Computed values

Cd3MgS2Te2 (space group Pmm2), +1.6% biaxial strain in the (100) plane
functional: DFT-r2SCAN
maximum first-shell bond length around magnesium: 2.775 Å
perpendicular strain ε⊥ along the (100) normal: -1.480 %

hexagonal lithium peroxide (space group P6_3/mmc), +1.5% uniaxial strain along [1-100], other dimensions held
functional: DFT-r2SCAN
effective mass of electrons: 0.93 mₑ

CdB2O4 (cadmium metaborate) (space group I4/m)
functional: DFT (LDA)
V/N: 9.5 Å^3/atom

RuO4 (space group C2/c)
functional: r²SCAN+D3(BJ)
remark: doubtful
average nearest-neighbor distance: 1.688 Å

SrCa2PbTe4 (space group P2/m)
functional: SevenNet-l3i5 (machine-learned potential)
remark: without LO-TO splitting
top zone-centre optical mode: 167 cm⁻¹

Sn2PtSe6 (space group C2/m)
functional: DFT-HSE06
calculated direct band gap: 1.619 eV

rocksalt beryllium oxide
functional: optPBE-vdW
GH: 134.7 GPa
E_VRH: 340.0 GPa
single-crystal elastic constant C11: 287.2 GPa
single-crystal elastic constant C12: 214.2 GPa
single-crystal elastic constant C44: 296.3 GPa
experiment: BeO (P63mc): Young's modulus = 352 GPa (fibre, tensile modulus); BeO (wurtzite, P63mc): shear modulus = 165.33 GPa (298 K, Hill average from single-crystal constants, ultrasonic pulse)

Pt6Mn5Ru (space group C2/m)
functional: DFT-PBEsol
remark: not the ground state
electronic density of states near the Fermi level (within about 0.4 eV): 1.066 states/eV per atom
spin polarization near EF: 26.53 %
largest on-site spin moment: 3.441 Bohr magnetons

Fe7Ga (space group I4/mmm)
functional: TPSS
electronic density of states near the Fermi level (within about 0.2 eV): 0.610 states/eV per atom
spin polarization near EF: -16.62 %
largest on-site spin moment: 2.415 Bohr magnetons

LiBa4TaNb2O12 (space group I4/mmm)
functional: MS1
remark: doubtful
mh* (harmonic average over directions): 1.400 mₑ

CaAl2 (space group R-3m), on the lattice of CaSn2
functional: SCAN
calculated band gap: 0.00 eV

KIrSe2 (space group P-3m1)
functional: DFT-r2SCAN
single-crystal elastic constant C13: 34.28 GPa
single-crystal elastic constant C33: 89.62 GPa
single-crystal elastic constant C44: 30.21 GPa
Poisson's ratio (Voigt–Reuss–Hill average): 0.262
polycrystalline longitudinal sound velocity: 4.034 km s⁻¹
S-wave velocity of the polycrystalline material: 2.292 km s⁻¹

coesite (silica), -0.8% biaxial strain in the (010) plane
functional: non-SCC DFTB (tight binding)
V/N: 10.9 Å^3/atom
experiment: unstrained SiO2 (C2/c): volume = 11.39 Å³/atom (diffraction)

GeO2 (germanium dioxide) (space group Ama2)
functional: DFT-r2SCAN
remark: doubtful: two programs disagree under PBEsol
average nearest-neighbor distance: 1.746 Å

ordered MgS0.25Te0.75 (space group R3m)
functional: B3LYP
calculated direct band gap: 3.076 eV

W3NbSe8 (space group P-6m2)
functional: HSE06+D3(BJ)
electronic density of states near the Fermi level (within about 0.4 eV): 0.171 states/eV per atom